Computed values

In the lab, VB2 (P6/mmm) shows a = 2.99, c = 3.054 Å (polycrystal, X-ray diffraction). PBE predicts that AlB2-type VB2 (space group P6/mmm) has a lattice constant a of 2.996 Å and a c-axis lattice parameter of 3.026 Å.
Measurements on RbMnF3 (Pm-3m) find a refractive index of 1.483. LDA gives perovskite rubidium manganese fluoride (space group Pm-3m) (remark: of the electrons alone, at long wavelengths) an index of refraction of 1.74 and an optical anisotropy Δn of 0.000.
r²SCAN0 gives YNi2B2C (space group I4/mmm) a ΔHf of -0.46 eV per atom.
r2SCAN gives Ba3P3O10Cl (space group Pca2_1) a calculated band gap Eg of 5.95 eV.
As measured, SbF3 (Ama2) has a volume of 16.76 Å³/atom (diffraction). HSE06 predicts that SbF3 (antimony trifluoride) (space group Ama2) has a mean atomic volume of 17.9 Å3/atom.
In experiments on CaAl2Si2O7(OH)2·H2O (Cmcm), the volume is 8.88 Å³/atom (295 K, diffraction). vdW-DF2 predicts that lawsonite (CaAl2Si2O7(OH)2·H2O) (space group Cmcm) has a mean atomic volume of 9.4 Å3/atom.
Experimentally, TlGaSe2 (C2/c) has a band gap of 1.95 eV (monoclinic, indirect). r²SCANh predicts that monoclinic thallium gallium diselenide (using the r2SCAN-rVV10 relaxed structure) has a calculated band gap Eg of 2.00 eV.
As measured, As (R-3m) has a = 3.76, c = 10.555 Å (powder, 298 K). PBEsol gives rhombohedral arsenic a lattice constant a of 3.781 Å and a c-axis lattice parameter of 10.134 Å.
Experiment gives CeRu2Si2 (I4/mmm) a = 4.197, c = 9.797 Å (body-centred tetragonal ThCr2Si2 type, diffraction). rVV10 predicts that CeRu2Si2 (space group I4/mmm) has a lattice constant a of 4.231 Å and a c-axis lattice parameter of 9.755 Å.
PBEsol gives LaAl (space group Cmcm) a ΔHf of -0.41 eV per atom.
In the lab, Ni2HfSn (Fm-3m) shows a volume of 15.19 Å³/atom (diffraction). vdW-DF-cx gives full-Heusler Ni2HfSn (space group Fm-3m) a mean atomic volume of 14.9 Å3/atom.
As measured, ZnCr2Se4 (Fd-3m) has a saturation moment per atom of 0.8571 μB (spinel, 2 K, magnetisation). r²SCAN+D3 gives spinel ZnCr2Se4 (remark: D3 may have made this false) a net magnetization of 0.86 μ_B/atom.
In experiments on AgGaSe2 (I-42d), the C11 is 80.1 GPa (inelastic neutron scattering), the C12 is 51.6 GPa (inelastic neutron scattering) and the C13 is 52.6 GPa (inelastic neutron scattering). revPBE gives chalcopyrite AGSe (space group I-42d) an isotropic shear modulus of 17.4 GPa, an effective isotropic Young modulus Y of 46.2 GPa, a Poisson's ratio (polycrystalline average) of 0.328, a C11 of 61.8 GPa, a C12 of 37.0 GPa and a C13 of 37.3 GPa.
Measurements on Ta5Ge3 (I4/mcm) find a = 6.599, c = 12.01 Å (α). PBE+D3 predicts that Ta5Ge3 (space group I4/mcm) has a lattice constant a of 6.605 Å and a c-axis lattice parameter of 11.974 Å.
Experiment gives As2O3 (P21/c) a band gap of 4.0 eV (monoclinic). DD-RSH-CAM with spin-orbit coupling gives claudetite (As2O3) (space group P21/c) (on the r2SCAN+rVV10 structure) a calculated band gap Eg of 6.19 eV.
PBEsol predicts that cementite (iron carbide) (space group Pnma) has a spin moment per Fe atom of 1.72 μ_B.